compound  symmetry  observed  functional  result
Ge2Sn5C  Amm2, no. 38  -  r²SCAN+SOC  N(E) within ~0.4 eV of E_F 0.327 states/eV per atom
CuAl2-type Fe2B  -  ordered moment 1.9 μB (tetragonal CuAl2-type, for Fe)  DFT-HSE06  N(E) within ~0.4 eV of E_F 0.310 states/eV per atom; spin polarization ratio near the Fermi energy -21.07 %; maximum spin magnetic moment on a single atom 2.940 μ_B